HSEsol run on Ti4InN2S in P-6m2, biaxial ε_∥ = +1.2%, (11-20) plane finished: average DOS within approximately ±0.2 eV of the Fermi level = 0.382 states/eV per atom, E_strain = 4.596 meV atom⁻¹, average of the two in-plane principal stresses (tension taken as positive) = 4.632 GPa
r2SCAN+D3(BJ) run on C14H14N4O4 in P-1, biaxial ε_∥ = +3%, (001) plane (remark: doubtful) finished: electron effective mass = 3.05 m0
HSE06 run on NaTiSe4 in P21/c, +3% biaxial strain in the (010) plane finished: calculated direct band gap = 1.893 eV, E_strain = 7.220 meV atom⁻¹, average of the two in-plane principal stresses (tension taken as positive) = 1.483 GPa
HSE06 run on MgPbSn2Te4 in Imma, Imma ordering, 62% unlike pairs finished: calculated band gap = 0.00 eV
LDA run on ordered ZnAl1.5Ga0.5Te4 in C2 (remark: doubtful: it includes the strain energy of another functional's geometry) finished: heat of formation = -0.37 eV atom⁻¹
r2SCAN+D3(BJ) run on Hf3PtS2Se6 in P2/m finished: V/N = 23.6 Å³ per atom
PBEsol run on LiNbN2 in R-3m (remark: doubtful) finished: hole eff. mass (directional harmonic avg.) = 0.319 m0
LDA run on C4H5N3O5 in P-1, -3.6% biaxial strain in the (001) plane finished: calculated direct band gap = 2.590 eV
HSE06 run on Ir2CoPdSi2 in P3m1 finished: average DOS within approximately ±0.4 eV of the Fermi level = 0.297 states/eV per atom, spin polarization near the Fermi level = -9.49 %, largest single-site spin moment (m_max) = 2.177 μB
PBEsol run on Ag2CdGeSeTe3 in P1 (remark: doubtful: a label or description may not fit the structure that was computed) finished: energy per atom referenced to the Cm-ordered phase with 50% unlike pairs = 0.081 meV atom⁻¹
PBEsol run on InPO4 in P6222 (remark: doubtful) finished: hole eff. mass (directional harmonic avg.) = 3.684 m0
LDA run on Hf2ZrSiO8 in P-42m (remark: doubtful: it includes the strain energy of another functional's geometry) finished: heat of formation = -3.67 eV atom⁻¹
SevenNet-0 (machine-learned potential) run on ordered Sb1.5PAs1.5Ga in Cm (remark: doubtful: it relaxed to a cell whose proportions differ from the given one's by over 8%) finished: heat of formation = -0.04 eV atom⁻¹
r2SCAN+SOC run on CaCdGa3 in I-4m2 finished: V/N = 20.9 Å³ per atom
TM run on VRuPd2 in P4/mmm finished: heat of formation = -0.13 eV atom⁻¹
WC run on Ba2IrO6 in Fm-3m finished: average DOS within approximately ±0.2 eV of the Fermi level = 0.612 states/eV per atom
GAM run on β-Mn2V2O7 in C2/m, biaxial ε_∥ = -1.6%, (001) plane finished: largest single-site spin moment (m_max) = 4.502 μB; vs expt.: unstrained Mn2V2O7 (alpha, triclinic, P-1): ordered moment = 5.19 μB (single crystal, for Mn, 4 K, single-crystal neutron diffraction refinement)
PET-OMat-S (machine-learned potential) run on V3Re2Al in P4/mmm (remark: without LO-TO splitting) finished: maximum zone-center phonon frequency (no LO-TO splitting) = 342 cm^-1
LDA run on Sr2ZrO2Se2 in I4/mmm finished: heat of formation = -2.77 eV atom⁻¹
vdW-DF-C09 run on Nb8Cd in I4/mmm finished: average DOS within approximately ±0.2 eV of the Fermi level = 1.030 states/eV per atom
PET-OMat-S (machine-learned potential) run on RbLiIrCl6 in P-31c finished: transverse acoustic velocity v_T in polycrystalline form = 1.411 km/s, θ_D^el = 152.0 K
r2SCAN run on NiV2O6 in Cmmm finished: density = 4.889 g/cm3, average distance from each atom to its closest neighbor = 1.841 Å, lattice constant a = 6.301 Å, unit cell dimension b = 6.431 Å, c = 8.601 Å, mean V-site bond distance (CN = 6) = 1.880 Å
r2SCAN run on La4PtSe3 in Cmmm, ε_[010] = +0.5%, uniaxial finished: lattice constant a = 8.711 Å, unit cell dimension b = 12.47 Å, c = 4.231 Å, density = 7.136 g/cm3, average distance from each atom to its closest neighbor = 3.002 Å, shortest Se nearest-neighbour distance = 3.036 Å
r2SCAN run on AgZn5 in Cmmm, biaxial ε_∥ = -1.2%, (001) plane finished: distance from Zn to its farthest first-shell neighbor = 2.787 Å, ε_⊥ (normal to the (001) plane) = 1.174 %